Simulation summary

compound, space group, case, observed, theory, remark, result
Nb2AlC MAX phase, P63/mmc, -, "band gap = 0 eV (MAX phase, a metal, no gap)", r2SCAN, -, calculated electronic band gap 0.00 eV
cubic Ba3InO, Pm-3m, biaxially strained by +3% in the (001) plane, -, r2SCAN, -, DOS within ~0.2 eV of EF 0.885 states/eV per atom; Drude plasma energy ħω_p averaged over directions 2.873 eV; intraband plasma energy for polarisation parallel to the basal plane 2.794 eV; unscreened plasma frequency along c 3.024 eV; directionally averaged resistivity–mean free path product 20.93 10⁻¹⁶ Ω m²; resistivity–mean free path product in the basal plane 22.34 10⁻¹⁶ Ω m²
tetragonal Cl4K2Te, I4/mmm, -, -, PBEsol, -, ΔHf -1.37 eV atom⁻¹
stannite Cu2GeS4Zn, I-42m, -, -, SevenNet-0 (machine-learned potential), -, maximum zone-centre phonon frequency ω_max of the modelled cell 322.5 cm-1
rhombohedral AlH6Ni, R-3, -, -, LDA, doubtful: it includes the strain energy of another functional's geometry, ΔHf -0.03 eV atom⁻¹
ZrScRh10, C2/m, -0.75% uniaxial strain along [100], -, r2SCAN, -, distance from Zr to its farthest first-shell neighbor 2.809 angstrom; average Poisson strain 0.267 %
tetragonal AuRhZr, I4mm, -, -, SevenNet-0 (machine-learned potential), -, lowest zone-center optical phonon frequency (negative if imaginary) 88.47 cm-1
monoclinic CaO8Sn3Sr, Cm, -, -, r2SCAN, -, average electronic part of the relative permittivity 3.434; long-wavelength refractive index n∞ averaged over polarisation directions 1.853
hexagonal GaNbNi6, P-6m2, -, -, SCAN+rVV10, -, DOS within ~0.2 eV of EF 0.458 states/eV per atom
tetragonal CuV2Zn, P4mm, -, -, PET-MAD-S 1.6 (machine-learned potential), -, bulk elastic modulus 145 GPa
MgMoO4, C2/c, -, "MgMoO4 (C2/m): volume = 13.23 Å³/atom (293 K, diffraction)", r2SCAN, -, average volume per atom 11.3 Å³/atom
trigonal GaIn5P6, P31m, -, -, PBEsol, without LO-TO splitting, highest-frequency Γ mode without LO–TO splitting 348 cm-1
rhombohedral CdCu2Sr, R-3m, -, -, HSE06, doubtful: it includes the strain energy of another functional's geometry, ΔHf -0.12 eV atom⁻¹
orthorhombic Br4Cs3Fr, Cmmm, -, -, r2SCAN, -, distance from Fr to its farthest first-shell neighbor 3.709 angstrom
BaMgSiSn2, I-4m2, on the lattice of BaMgGaSn2, -, MS2, -, DOS within ~0.2 eV of EF 0.301 states/eV per atom
Rh2CoSb, I4/mmm, -, "saturation moment per atom = 0.65 μB (tetragonal D0_22 Heusler, single crystal, 2 K, magnetometry)", PBEsol, -, net spin moment 0.51 μB/atom